DFT results

We ran r²SCAN, at 300 K with vibrations on Th<sub>3</sub>YCa<sub>2</sub>Sb<sub>6</sub> (C2/m) and found that its equilibrium volume at 300 K (r2SCAN + phonons) is 32.51 Å3/atom.

We ran r²SCAN, at 300 K with vibrations on TaAl<sub>3</sub>N<sub>4</sub> (P6<sub>3</sub>/mmc) and found that its equilibrium volume at 300 K (r2SCAN + phonons) is 8.94 Å3/atom.

We ran r²SCAN, at 300 K with vibrations on MgMoO4 (P-1) and found that its equilibrium volume at 300 K (r2SCAN + phonons) is 13.26 Å3/atom. In the lab, MgMoO4 (C2/m) shows a volume of 13.23 Å³/atom (293 K, diffraction).

When zinc pyroarsenate (C2/c) is calculated with r²SCAN, at 300 K with vibrations, the equilibrium volume at 300 K (r2SCAN + phonons) is 12.36 Å3/atom. In the lab, Zn2As2O7 (C2/c) shows a volume of 12.13 Å³/atom (240 K, diffraction).

When TaCu<sub>5</sub>Nd<sub>2</sub>Ba<sub>4</sub>O<sub>14</sub> (P4/mbm) is calculated with r²SCAN, at 300 K with vibrations, the equilibrium volume at 300 K (r2SCAN + phonons) is 14.38 Å3/atom.

When Cs2SnSe2S (C2/m) is calculated with r²SCAN+rVV10, at 300 K with vibrations, the equilibrium volume at 300 K (r2SCAN + phonons) is 38.70 Å3/atom.

We ran r²SCAN, at 300 K with vibrations on orthorhombic-I HfO2 (Pbca) and found that its equilibrium volume at 300 K (r2SCAN + phonons) is 11.14 Å3/atom. In experiments on it, the volume is 11.04 Å³/atom (diffraction).